[DFT-r2SCAN] LaGaF₆ in #225 (remark: doubtful): hole effective mass (harmonic mean over directions) = 5.774 m₀
[TASK] PbZn₄S₄Te in #160: density of states within about 0.2 eV of the Fermi energy = 0.098 states/eV per atom
[DFT-r2SCAN] hexagonal Sc3In in P63/mmc: cell volume per atom = 23.2 Å^3/atom; vs expt.: volume = 23.13 Å³/atom (diffraction)
[HSE06+D3(BJ)] Na₂PtI₆ in #148, ε_[112̄0] = -1.5%, uniaxial: min. optical phonon freq. at Γ (imag. as negative) = 37.85 cm^-1